* monoclinic S2SnZn [Pm]: r2SCAN+rVV10 volume 25.5 Å³ per atom
* AgInAsCl [P3m1], +2% biaxial strain in the (0001) plane: r2SCAN+rVV10 volume 28.2 Å³ per atom
* RuB2 [Pmmn], +2% uniaxial strain along [001]: PBEsol volume 8.9 Å³ per atom [expt.: unstrained RuB2 (Pmmn): volume 8.97 Å³/atom (diffraction)]
* tetragonal As2CaCoNi [I-4m2]: MACE-MPA-0 (machine-learned potential) volume 16.6 Å³ per atom
* tetragonal Ag4O4V [I-4], +1% (100) biaxial strain: PBEsol volume 14.4 Å³ per atom
* Heusler Co2GeNi [Fm-3m]: PBEsol volume 11.0 Å³ per atom
* zinc-blende CdS, +1.5% (111) biaxial strain: PBEsol volume 25.2 Å³ per atom [expt.: unstrained CdS (F-43m): volume 24.81 Å³/atom (diffraction)]
* tetragonal N5Ti3Zr2 [I4/mmm], +1.5% (001) biaxial strain: PBEsol volume 10.7 Å³ per atom
* triclinic B3Li3MnO7 [P-1]: PBE+U volume 10.2 Å³ per atom
* CaMg2Sb2 [P-3m1], +2.4% biaxial strain in the (10-10) plane: LDA volume 27.8 Å³ per atom [expt.: unstrained CaMg2Sb2 (P-3m1): volume 28.51 Å³/atom (diffraction)]
* γ-InSe [R3m]: PBEsol+D3 volume 27.8 Å³ per atom
* Si2GeO6 [C222], -1% uniaxial strain along [100]: rigid-ion Morse (force field) volume 14.8 Å³ per atom
* trigonal CdHgSTe [P3m1]: Stillinger-Weber (force field) volume 29.1 Å³ per atom
* orthorhombic Hf2MgO5 [Cmcm]: PBEsol volume 13.1 Å³ per atom
* orthorhombic AlB3N4 [Pmm2]: PBE+D3 volume 10.4 Å³ per atom
* monoclinic SSeSn [C2/m], uniaxially strained by +2% along [010]: LDA volume 23.5 Å³ per atom
* trigonal CN3Nb4 [P3m1], P3m1 chemical order, 25% hetero-pairs: PET-OMat-S (machine-learned potential) volume 11.3 Å³ per atom
* face-centered cubic Ni: r2SCAN+rVV10 volume 10.4 Å³ per atom [expt.: volume 10.94 Å³/atom (diffraction)]
* monoclinic Si7Sn9 [Cm], +3.6% (001) biaxial strain: r2SCAN volume 29.3 Å³ per atom
* tetragonal GeO4Zr [I-4m2]: r2SCAN volume 12.4 Å³ per atom [expt.: GeO4Zr (I41/a): volume 10.41 Å³/atom (diffraction)]
* orthorhombic Pb2PdZn [Pmm2]: MACE-MPA-0 (machine-learned potential) volume 24.1 Å³ per atom
* trigonal As2Ge2Te5 [P-3m1], P-3m1 chemical order, 29% hetero-pairs: rVV10 volume 29.0 Å³ per atom
* HfTi3AlN3 [P-3m1], +1.2% uniaxial strain along [0001]: PET-OMat-S (machine-learned potential) volume 12.1 Å³ per atom
* tetragonal O2PbSeZr [P4/mmm], under 7.5 GPa: PBEsol volume 17.4 Å³ per atom